Calculations on YCaPS (No. 123) with DFT (LDA) yield a N(E) within ~0.2 eV of EF of 0.039 states/eV per atom.
Calculations on W3NbSe4Te4 (No. 6) (+1.5% shear strain between [010] and [100]) with r2SCAN+rVV10 (remark: doubtful) yield a N(E) within ~0.4 eV of EF of 0.298 states/eV per atom.
Calculations on CdS (No. 186) with DFT-r2SCAN yield a mean atomic volume of 25.4 Å3/atom. Experimentally, CdS (F-43m) has a volume of 24.81 Å³/atom (diffraction).
Calculations on GaIn4NSb4 (No. 8) with MACE-MPA-0 (machine-learned potential) yield an incompressibility of 47 GPa.
With DFT-PBE, we obtain for A15 Nb3Si (No. 223) a formation energy per atom of -0.38 eV/atom.
Calculations on AlTaCSi (R3m) with SCAN (remark: doubtful: it includes the strain energy of another functional's geometry) yield a formation energy per atom of -0.19 eV/atom.
Calculations on NbErC2 (No. 166) with PET-OMat-S (machine-learned potential) yield an incompressibility of 202 GPa.
Calculations on Pb2BeS2Se (No. 156) (on the lattice of BeCd2S2Se) with DFT-PBE yield a calculated bandgap of 0.15 eV.
With GFN1-xTB (tight binding), we obtain for SiGe (Ama2) (-2% uniaxial strain along [010]) (remark: without LO-TO splitting) a highest Γ-point phonon frequency of 436 cm⁻¹. Measurements on Si0.5Ge0.5 (diamond-type random alloy, Fd-3m) find a highest zone-centre phonon of 490 cm⁻¹ (film, 300 K, Raman scattering).
Calculations on a nanosheet of SnTiSe4 with DFT-PBE yield a N(E) within ~0.2 eV of EF of 0.201 states/eV per atom.
Calculations on KZn4SbO3 (P-6m2) with MACE-MPA-0 (machine-learned potential) yield a single-crystal elastic constant C44 of 20.80 GPa.
Calculations on BiSbSe3 (No. 160) (+1% biaxial strain in the (0001) plane, other dimensions held) with PBE+D3(BJ) (remark: without LO-TO splitting) yield a highest Γ-point phonon frequency of 188 cm⁻¹.
Calculations on ordered ScMg0.5Cd0.5GaO4 (No. 6) with DFT-PBEsol (remark: doubtful) yield an orientationally averaged effective hole mass (harmonic average) of 1.786 m₀.
Calculations on KInP2S7 (C2) (-1.5% biaxial strain in the (010) plane) with HSE06@PBE yield a calculated minimum vertical band gap of 3.166 eV.
Calculations on ordered Ba0.5Sr0.5ZrO3 (No. 187) with DFT-PBEsol yield a mean atomic volume of 16.0 Å3/atom.
Calculations on AuRhRb4C4 (No. 164) with MACE-MPA-0 (machine-learned potential) yield a lowest zone-centre optic mode frequency (negative when imaginary) of 40.90 cm⁻¹.
Calculations on L12 Ni3Fe (Pm-3m) with LAK (remark: doubtful) yield a mean Fermi velocity ⟨vF⟩ of 3.982 10⁵ m/s.
With DFT-PBE, we obtain for SnCu2BaSe4 (No. 40) (-1% biaxial strain in the (001) plane) (remark: doubtful) an orientationally averaged effective hole mass (harmonic average) of 1.206 m₀.
Calculations on Ge2N2O (Imm2) (-3% uniaxial strain along [010]) with DFT-PBE yield a unit cell dimension a of 3.097 Å, a unit cell dimension b of 9.049 Å, a c-axis length of 4.991 Å, a mass per unit volume of 4.495 g cm⁻³, a mean nearest-neighbor separation of 1.804 Å and a shortest Ge nearest-neighbour distance of 1.775 Å.
Calculations on AlOs2Mo (No. 225) with MACE-MPA-0 (machine-learned potential) yield a speed of sound (longitudinal, polycrystalline) of 5.731 km s⁻¹, an isotropic aggregate VS of 2.467 km s⁻¹ and a Debye temperature ΘD from the average sound velocity of 342.6 K.
With GW (G₀W₀@PBE), we obtain for BAsO4 (No. 82) (on the lattice of BPO4) a calculated minimum vertical band gap of 7.412 eV.
With rev-vdW-DF2, we obtain for ordered Y5Ge1.5Si1.5 (No. 189) a N(E) within ~0.4 eV of EF of 0.648 states/eV per atom.
With DFT-PBE, we obtain for CoFe (R-3m) a mean atomic volume of 11.3 Å3/atom. Experiment gives CoFe (Pm-3m) a volume of 11.66 Å³/atom (diffraction).
With DFT-PBE, we obtain for SnTiZn2O6 (No. 12) (remark: doubtful) an orientationally averaged effective hole mass (harmonic average) of 1.030 m₀.